DFT results

Ag2In2SiS6 (Cc), neutral S vacancy (site 1 of 6), 44-atom cell
functional: DFT-r2SCAN
computed largest gap near E$_{F}$: 1.633 eV
computed energy of the lowest unoccupied state relative to the highest occupied state: 1.633 eV
experimental value: undoped Ag2In2SiS6 (Cc): optical gap 2.0 eV (single crystal, 300 K)

wurtzite-stannite MgCu$_{2}$SiS$_{4}$, Te$_{\mathrm{S}}$ center (site 2 of 3), on 1 of 16 sublattice sites
functional: HISS
computed largest gap near E$_{F}$: 3.240 eV
computed energy of the lowest unoccupied state relative to the highest occupied state: 3.240 eV
experimental value: undoped MgCu2SiS4 (orthorhombic, Pmn21): band gap 3.2 eV

cesium strontium fluoride (R-3c), neutral V$_{\mathrm{F}}$ center, 30-site supercell
functional: DFT-HSE06
remark: doubtful: a hybrid seldom loses a moment, so this one has probably kept a false state from its start
computed largest gap near E$_{F}$: 6.722 eV
computed energy of the lowest unoccupied state relative to the highest occupied state: 0.000 eV
total spin magnetic moment of the cell: 0.000 μB
largest local magnetic moment (spin contribution): 0.000 μB

Al12 Cd1 In11 N24 (Amm2)
functional: DFT-r2SCAN
remark: doubtful: the moment doesn't fit the electron count, so bands are partly filled on this k-mesh
computed largest gap near E$_{F}$: 0.860 eV
computed energy of the lowest unoccupied state relative to the highest occupied state: 0.000 eV

Cs1 F3 Na2 (Immm), Br$_{\mathrm{F}}$ center (6-fold site), on 1 of 15 sublattice sites
functional: DFT-HSE06
computed largest gap near E$_{F}$: 6.412 eV
computed energy of the lowest unoccupied state relative to the highest occupied state: 6.412 eV

tantala (Cmmm)
functional: DFT-r2SCAN
computed largest gap near E$_{F}$: 2.685 eV
computed energy of the lowest unoccupied state relative to the highest occupied state: 2.685 eV
experimental value: Ta2O5 (phase not stated): band gap 4.0 eV (approximate)

Na2LiTlCl6 (R3)
functional: DFT-PBEsol
remark: doubtful
computed largest gap near E$_{F}$: 3.486 eV

magnesium selenide (R3m), I$_{\mathrm{Se}}$ center (site 3 of 3), on 1 of 12 sublattice sites
functional: GW (G0W0@r2SCAN)
computed largest gap near E$_{F}$: 2.368 eV
computed energy of the lowest unoccupied state relative to the highest occupied state: 1.011 eV
experimental value: undoped MgSe (zinc blende, F-43m): band gap 4.05 eV (300 K)

Cd1 S4 Zn3 (R3m), neutral V$_{\mathrm{Zn}}$ center (site 1 of 3), 32-site supercell
functional: DFT-HSE06
computed largest gap near E$_{F}$: 2.633 eV
computed energy of the lowest unoccupied state relative to the highest occupied state: 0.000 eV
experimental value: Cd0.25Zn0.75S (alloy, P63mc): band gap 3.2 eV (film, optical absorption)

KB2SbO6 (R-3), neutral O interstitial, 40-atom cell
functional: r2SCANh
computed largest gap near E$_{F}$: 5.051 eV
computed energy of the lowest unoccupied state relative to the highest occupied state: 5.051 eV

CrF5 (C2/c)
functional: DFT-r2SCAN
computed largest gap near E$_{F}$: 1.112 eV
computed energy of the lowest unoccupied state relative to the highest occupied state: 0.468 eV

M-type gadolinium tantalate, La$_{\mathrm{Ta}}$ center, on 1 of 4 sublattice sites
functional: BEEF-vdW
computed largest gap near E$_{F}$: 2.727 eV
computed energy of the lowest unoccupied state relative to the highest occupied state: 0.439 eV

Ag2 S4 Si1 Zn1 (Pc), Cd$_{\mathrm{Ag}}$ center (site 1 of 2), on 1 of 8 sublattice sites
functional: DFT-HSE06
computed largest gap near E$_{F}$: 2.389 eV
computed energy of the lowest unoccupied state relative to the highest occupied state: 0.000 eV
experimental value: undoped Ag2 S4 Si1 Zn1 (Pc): optical gap 3.28 eV (at an unstated temperature, by diffuse reflectance spectroscopy)

potassium tetrabromoplatinate(II) (P4/mmm)
functional: r2SCANh
computed largest gap near E$_{F}$: 2.563 eV
computed energy of the lowest unoccupied state relative to the highest occupied state: 2.563 eV

InGa3TeSe3 (P3m1)
functional: HSE06+D3(BJ)
computed largest gap near E$_{F}$: 1.216 eV
computed energy of the lowest unoccupied state relative to the highest occupied state: 1.216 eV

alpha-silicon nitride, Au$_{\mathrm{Si}}$ center (site 2 of 2), on 1 of 12 sublattice sites
functional: PBEsol+SOC
computed largest gap near E$_{F}$: 1.795 eV
computed energy of the lowest unoccupied state relative to the highest occupied state: 0.000 eV
experimental value: undoped Si3N4 (P31c): optical gap 5.6 eV (powder, diffuse reflectance edge)

CsCl-type potassium fluoride, Br$_{\mathrm{F}}$ center, on 1 of 16 sublattice sites
functional: evGW0@r2SCAN
computed largest gap near E$_{F}$: 9.701 eV
computed energy of the lowest unoccupied state relative to the highest occupied state: 9.701 eV
experimental value: undoped KF (rocksalt, Fm-3m): band gap 10.7 eV

Cd5 Mg1 Te6 (R3), neutral V$_{\mathrm{Te}}$ center (site 1 of 4), 24-site supercell
functional: r2SCAN+D3(BJ)
computed largest gap near E$_{F}$: 1.293 eV
computed energy of the lowest unoccupied state relative to the highest occupied state: 1.293 eV

In2Ga2Al3N7 (Cm), Mg substituting for Al (site 3 of 3), 1 in 6
functional: TASK
remark: doubtful: the moment doesn't fit the electron count, so bands are partly filled on this k-mesh
computed largest gap near E$_{F}$: 2.431 eV
computed energy of the lowest unoccupied state relative to the highest occupied state: 0.000 eV

Au1 K5 O2 Te1 (P4/mmm)
functional: optB86b-vdW
computed largest gap near E$_{F}$: 1.249 eV
computed energy of the lowest unoccupied state relative to the highest occupied state: 1.249 eV

AsNbO4 (P-1), Sn substituting for As, 1 in 6
functional: DFT-HSE06
computed largest gap near E$_{F}$: 1.502 eV
computed energy of the lowest unoccupied state relative to the highest occupied state: 1.151 eV
total spin magnetic moment of the cell: 1 μB
largest local magnetic moment (spin contribution): 0.147 μB

Al1 Cd1 La3 S7 (P6$_{3}$)
functional: DD-PBE0
computed largest gap near E$_{F}$: 3.468 eV
computed energy of the lowest unoccupied state relative to the highest occupied state: 3.468 eV

S1 Se1 Zn2 (Pm), Cl$_{\mathrm{S}}$ center (site 1 of 3), on 1 of 6 sublattice sites
functional: DFT-HSE06
computed largest gap near E$_{F}$: 2.337 eV
computed energy of the lowest unoccupied state relative to the highest occupied state: 0.000 eV

lead germanate (P3), Sb$_{\mathrm{Pb}}$ center (site 7 of 9), on 1 of 15 sublattice sites
functional: DFT-HSE06
computed largest gap near E$_{F}$: 2.662 eV
computed energy of the lowest unoccupied state relative to the highest occupied state: 0.561 eV
total spin magnetic moment of the cell: 1 μB
largest local magnetic moment (spin contribution): 0.061 μB
experimental value: undoped Pb5Ge3O11 (P3): band gap 3.2 eV (single crystal, approximate)